Calculated properties

[GGA-PBEsol] LiBiO3 (R-3c), -1% biaxial strain in the (0001) plane: out-of-plane strain ε_⊥ for the (0001) orientation = 0.950 %
[GGA-PBEsol] Ta3SnS6 (P63/mcm), +2% biaxial strain in the (11-20) plane, other dimensions held: mean nearest-neighbor separation = 2.507 angstrom, shortest S nearest-neighbour distance = 2.462 angstrom, longest S bond length in the first coordination shell = 2.483 angstrom
[MACE-MPA-0 (machine-learned potential)] MnFeCo6 (P4/mmm), -1.6% uniaxial strain along [110]: E_strained − E_unstrained = 1.481 meV per atom, axial stress under uniaxial loading (tensile positive) = -2.821 GPa
[GGA-PBE] rhombohedral CaCu₂ZrSn₂ (R3m, #160): atomic volume = 21.8 Å³ per atom
[PBE+U] trigonal NaNiW₂O₈ (P3̄m1, #164): net magnetic moment μ = 0.08 μB per atom
[r²SCAN] BaNbPO2 (P4/mmm): formation energy = -2.09 eV/atom
[GGA-PBE] rhombohedral Fe₂Ni₃ (R3̄m, #166), -0.75% equibiaxial strain in (0001): net magnetic moment μ = 1.36 μB per atom; vs experimental value: unstrained Fe0.4Ni0.6 (alloy, Fm-3m): saturation moment per atom 1.5 μB (magnetisation)
[LDA (VWN)] YIn2N3 (C2/c), -1.5% biaxial strain in the (001) plane: theoretical energy band gap = 1.03 eV